DFT results

compound, space group, expt., functional, remark, result
BaZnO2, P3121, -, r2SCAN meta-GGA, -, binding energy of a hydrogen-like donor 40.77 meV; orbital radius of a hydrogen-like donor 13.0 Å; static permittivity that screens a point charge 13.6
KNiP3O9, R3, -, r2SCAN+U+rVV10, -, shear modulus 38 GPa; Young's modulus 87 GPa
Ca₂ZnGa, "P2₁/m, #11", -, r2SCAN meta-GGA, -, net magnetic moment 0.00 μB per atom
L10 NbIr (112), -, -, r2SCAN meta-GGA, -, surface energy 2.63 J/m²
Ac₂CoSi, "R3m, #160", -, r2SCAN+rVV10, the magnetic order is undecided, net magnetic moment 0.16 μB per atom
Mn₃FeCo₄, "R-3m, #166", -, r2SCAN meta-GGA, -, density 8.26 g/cm³; energy above competing phases 51 meV/atom; cohesive energy 4.31 eV/atom; states at Fermi level 0.67 per eV per atom
Sc₅Ti₄N₇, "R-3m, #166", -, r2SCAN meta-GGA, -, bulk modulus 199 GPa
BN, "R3m, #160", "BN (hexagonal (layered), P63/mmc): smallest direct gap = 6.42 eV (film, 300 K, photocurrent excitation spectroscopy)", HSE06 hybrid DFT, -, calculated least direct gap 8.97 eV
Ti9GeS16, P-3m1, -, r2SCAN meta-GGA, -, formation energy -1.43 eV per atom
Ta4V12Ge3C12As3, Pmm2, -, r2SCAN meta-GGA, -, calculated band gap 0.00 eV
K₂Ba₂Te₃, "I2₁3, #199", -, r2SCAN+rVV10, -, volume 39.6 Å³ per atom
KLiCa₂Mg₂Mn₂V₂(PO₄)₆, "P1, #1", -, r2SCAN+U, -, bulk modulus 100 GPa
wurtz-stannite Li₂CdGeS₄, -, -, HSE06+D3, -, net magnetic moment 0.00 μB per atom
Hg₂(S₂)(SO₄), "C2, #5", -, QSGW, -, least direct gap by QSGW 5.08 eV
Ni₂NbBO₆, "Pnma, #62", -, r2SCAN+U, -, shear modulus 91 GPa; Young's modulus 235 GPa
MgZnSiO₄, "Imma, #74", -, r2SCAN meta-GGA, -, shear modulus 93 GPa; Young's modulus 239 GPa